Calculated properties

crystal, symmetry, case, theory, calculated energy gap [eV], experiment
Ge2N2O, Cmc2_1, +1.5% isotropic strain within the (001) plane, PBE0, 4.53, -
wurtzite CdSe, P6_3mc, -0.8% isotropic strain within the (0001) plane, HSE06@PBE, 1.44, "unstrained CdSe (hexagonal, P63mc): band gap = 1.74 eV"
Zn2HfSiO6, P2_1/c, -, HSE06@PBE, 5.15, -
wurtzite InN, P6_3mc, uniaxial strain ε = +2.4% along [0001], HSEsol, 0.55, "unstrained InN (wurtzite, P63mc): band gap = 0.7 eV (298 K, approximate)"
potassium yttrium fluoride (KYF4), R-3m, -, HSE06@PBE, 9.23, -
MoSeS, P-6m2, -, HSE06@PBE, 0.86, "MoSeS (Janus 1H monolayer, P3m1): optical gap = 1.75 eV (monolayer, 77 K, photoluminescence)"
tin magnesium oxide (Sn3MgO4), -, 2D form, RPBE+D3(BJ), 2.69, -
K2NaCl3, P-3m1, +2.4% biaxial strain in the (0001) plane, GW (G0W0@PBE), 7.72, -
PbGeO2, Cmc2_1, -, SCAN, 1.76, -
Hg2Zn2S3Se, Pm, on the lattice of Cd2Zn2S3Se, HSE06@PBE, 0.95, -
InB3N4, P-43m, -, DFT-PBE, 3.42, -
FeCoPt3Ni3, P-4m2, -, DFT-r2SCAN, 0.00, -